tetragonal TaP (space group No. 109), ε_[001] = +2%, uniaxial by r2SCAN meta-GGA => volume per atom 15.9 Å³ per atom
tetragonal C8H32N4O16P4 (space group No. 82), under 1 GPa pressure by r²SCAN+D3(BJ) => volume per atom 8.2 Å³ per atom
Co5Al6 (space group Immm) by HSE06 hybrid DFT => volume per atom 12.0 Å³ per atom
tetragonal LaCuF4 (space group No. 123) by r2SCAN meta-GGA => volume per atom 14.4 Å³ per atom
Al6N5As (space group R3) by HSE06 hybrid DFT => volume per atom 11.9 Å³ per atom
tetragonal Ti3RuZn2 (space group No. 123), ε_[001] = +1%, uniaxial by r2SCAN meta-GGA => volume per atom 15.0 Å³ per atom
trigonal P2Se3 (space group No. 164) by rev-vdW-DF2 => volume per atom 21.3 Å³ per atom
orthorhombic UIrSi (space group No. 62), +1.5% (001) biaxial strain by MACE-MPA-0 (machine-learned potential) => volume per atom 18.1 Å³ per atom
tetragonal BaCa2NP (space group No. 123), under 4.5 GPa pressure by DFT-LDA => volume per atom 21.7 Å³ per atom
trigonal SrPtTeO6 (space group No. 149) by r²SCAN0 => volume per atom 13.9 Å³ per atom
rhombohedral ordered Sn0.6Si0.4 (space group No. 166), -2% (0001) biaxial strain by MACE-MPA-0 (machine-learned potential) => volume per atom 28.2 Å³ per atom
orthorhombic RbCN (space group No. 59) by r2SCAN meta-GGA => volume per atom 26.3 Å³ per atom
orthorhombic TaCr2B4 (space group No. 71) by r2SCAN meta-GGA => volume per atom 8.7 Å³ per atom
orthorhombic Ti3Ga4 (space group No. 71) by PET-OMat-S (machine-learned potential) => volume per atom 16.1 Å³ per atom
UCu2P2O10 (space group C2/m), +3% biaxial strain in the (010) plane by SevenNet-0 (machine-learned potential) => volume per atom 14.1 Å³ per atom
monoclinic CsCdTlP2 (space group No. 12) by r2SCAN meta-GGA => volume per atom 32.1 Å³ per atom
scheelite-type YVO4 (space group No. 88), ε_[001] = -4.5%, uniaxial by SevenNet-0 (machine-learned potential) => volume per atom 12.0 Å³ per atom; vs observed: unstrained YVO4 (I41/amd): volume 13.28 Å³/atom (diffraction)
VRh8 (space group I4/mmm), at 3 GPa by HSE06 hybrid DFT => volume per atom 13.2 Å³ per atom
rhombohedral CdZrO3 (space group No. 167) by HSE06 hybrid DFT => volume per atom 12.9 Å³ per atom
tetragonal C2ZnN2 (space group No. 122) by MACE-MPA-0+D3(BJ) (machine-learned potential) (remark: doubtful: it relaxed to a cell whose proportions differ from the given one's by over 8%) => volume per atom 19.6 Å³ per atom
tetragonal UPSe (space group No. 129), ε_[001] = +2.4%, uniaxial by MACE-MPA-0 (machine-learned potential) => volume per atom 20.4 Å³ per atom; vs observed: unstrained UPSe (P4/nmm): volume 21.30 Å³/atom (diffraction)
orthorhombic Co10NiPtAl4 (space group No. 44), ε_[100] = -4.5%, uniaxial by SevenNet-0 (machine-learned potential) => volume per atom 11.4 Å³ per atom
monoclinic TiPt2S5Se (space group No. 8) by rev-vdW-DF2 => volume per atom 19.2 Å³ per atom
hexagonal ordered Si0.5Ge0.5 (space group No. 186) by r²SCAN0 => volume per atom 21.0 Å³ per atom